Calculated properties

GLLB-SC predicts that monoclinic AlAsGa3P3 (#8) (under biaxial strain of +1.5% in the (010) plane) has a hole mass (harmonic mean over directions) of 0.229 m_e.
PBE predicts that Li2NiZrO4 (C2/m) has a net magnetic moment of 0.25 μB per atom.
PBEsol gives orthorhombic Br2Cl4Rb2Ti (#44) a density of 3.358 g/cm³, a mean distance to the nearest neighbour of 2.644 Å, a lattice constant a of 7.183 Å, a lattice constant b of 10.04 Å, a lattice constant c of 7.137 Å and a mean distance from the Rb site to its 12 nearest neighbours of 3.573 Å.
rev-vdW-DF2 gives trigonal B2GaN4Sc (#156) a density of states within about 0.2 eV of the Fermi level of 0.605 states/eV per atom.
PBE gives Cu3Au-type InPt3 a lowest optical phonon at the zone centre (negative if imaginary) of 96.48 cm⁻¹.
PBE gives rhombohedral LaO6RuSr2 (#148) a lattice constant a of 6.066 Å, a lattice constant c of 14.21 Å, a density of 5.625 g/cm³, a mean distance to the nearest neighbour of 2.131 Å, a shortest distance from O to its first shell of neighbours of 1.980 Å and a longest distance from O to its first shell of neighbours of 1.980 Å.
MS2 predicts that monoclinic HfN6Ti5 (#10) has a volume of 9.8 Å³ per atom.
r²SCAN predicts that cubic AgBePt2 (#225) has a volume of 14.2 Å³ per atom.
PBE+D4 gives Mg3Zn2O5 (C2/m) a mean electron effective mass of 0.27 electron masses.
HSE06@PBE gives an isolated sheet of AsGeSe (+1% in-plane uniaxial strain perpendicular to the shortest lattice vector) a calculated smallest direct gap of 2.528 eV.
As measured, CdCeNi4 (F-43m) has a volume of 14.72 Å³/atom (diffraction). PET-OMat-S (machine-learned potential) gives cubic CdCeNi4 (#216) a volume of 14.7 Å³ per atom.
WC predicts that orthorhombic AgCo2CuNb2 (#51) (under +3% shear between [100] and [010]) has a density of states within about 0.4 eV of the Fermi level of 1.288 states/eV per atom, a spin polarisation near the Fermi level of -2.93 % and a largest spin moment on one atom of 0.527 μB.
LDA gives GaAl2P3 (Cc) (+2.4% biaxial strain in the (010) plane) a hole mass (harmonic mean over directions) of 0.278 m_e.
PBEsol+SOC predicts that NbWO4 (Cmmm) has a calculated band gap of 0.00 eV.
MACE-MPA-0 (machine-learned potential) predicts that rhombohedral InO3Sc (#148) has an elastic constant C44 of 42.64 GPa, a Poisson's ratio (Hill average) of 0.295, a longitudinal speed of sound in a polycrystal of 6.218 km/s, a transverse speed of sound in a polycrystal of 3.355 km/s and an elastic Debye temperature of 468.1 K.
PBE predicts that hexagonal Co4NbTa (#187) has a density of states within about 0.4 eV of the Fermi level of 1.435 states/eV per atom, a spin polarisation near the Fermi level of -0.99 % and a largest spin moment on one atom of 0.059 μB.
LDA gives WMoS4 (P-6m2) (+1% biaxial strain in the (0001) plane) (remark: without LO-TO splitting) a highest zone-center phonon frequency of 468 cm⁻¹.
vdW-DF predicts that trigonal Cu2HfO4Zn (#164) has a net magnetic moment of 0.00 μB per atom.
In experiments on MnNaO4P (Pnma), a = 10.528, b = 6.321, c = 4.985 Å (on the paper's own axes). In experiments on unstrained MnNaO4P (natrophilite, olivine type, Pnma), the density is 3.41 g/cm³ (measured specific gravity, natural mineral). r²SCAN predicts that maricite MnNaO4P (#62) (under biaxial strain of -1.5% in the (100) plane) (remark: not the ground state) has a lattice constant a of 10.66 Å, a lattice constant b of 6.236 Å, a lattice constant c of 4.904 Å, a density of 3.522 g/cm³, a mean distance to the nearest neighbour of 1.734 Å and a shortest distance from P to its first shell of neighbours of 1.526 Å.
PBE gives rhombohedral AsIn6 (#166) a density of 5.277 g/cm³, a mean distance to the nearest neighbour of 2.726 Å, a lattice constant a of 8.979 Å, a lattice constant c of 20.66 Å and a mean distance from the In site to its 6 nearest neighbours of 3.029 Å.
PBE0@PBE predicts that monoclinic GeN8Si5 (#6) ([010] axis strained uniaxially by +1.5%) has a calculated band gap of 5.92 eV.
HSE06 gives tetragonal Ge5Si3Sn2 (#119) a calculated smallest direct gap of 0.680 eV.
PBE+D3(BJ) predicts that W2Re2S5Se3 (P3m1) has a density of 8.774 g/cm³, a mean distance to the nearest neighbour of 2.447 Å, a lattice constant a of 3.148 Å, a lattice constant c of 25.08 Å and a mean distance from the Re site to its 6 nearest neighbours of 2.505 Å.
r2SCAN+rVV10 predicts that KZnCO3F (P-6m2) (on the lattice of KCdCO3F) has a mean electron effective mass of 0.41 electron masses.
GFN1-xTB (tight binding) gives a sheet of WMoSe4 (-1.2% biaxial strain in its plane) an energy relative to the unstrained cell of 3.122 meV/atom and a mean in-plane stress, positive in tension of -1.352 N/m.
PBEsol predicts that SrZnOTe (Cmcm) has a volume of 23.9 Å³ per atom.
When MoSi2 (I4/mmm) is measured, the Young's modulus is 421.69 GPa (293 K). When MoSi2 (tetragonal, I4/mmm) is measured, the shear modulus is 166.5 GPa (sample density 6.041 g/cm3, about 97% dense). PBE gives hexagonal MoSi2 a shear modulus (Hill average) of 150.0 GPa, a Young's modulus (Hill average) of 362.6 GPa, an elastic constant C11 of 406.6 GPa, an elastic constant C12 of 73.37 GPa, an elastic constant C13 of 124.1 GPa and an elastic constant C33 of 415.4 GPa.
PBE+U gives cubic Ga12Gd4Ni (#229) a lattice constant a of 8.649 Å.
Experiment gives GaP (F-43m) a highest zone-centre phonon of 364.2 cm⁻¹ (far-infrared ellipsometry). GFN1-xTB (tight binding) gives wurtzite GaP (#186) (remark: without LO-TO splitting) a highest zone-center phonon frequency of 314 cm⁻¹.
LDA gives Pt3Ni3GeSi2 (P-6) a density of states within about 0.2 eV of the Fermi level of 0.260 states/eV per atom.
PBEsol gives orthorhombic AlO6Sb2Ti (#25) (in the unit cell of Sb2TiFeO6) a density of states within about 0.2 eV of the Fermi level of 0.212 states/eV per atom, a spin polarisation near the Fermi level of 65.10 % and a largest spin moment on one atom of 0.546 μB.
PET-MAD-S 1.6 (machine-learned potential) predicts that hexagonal ClPRb4 (#187) has a volume of 36.0 Å³ per atom.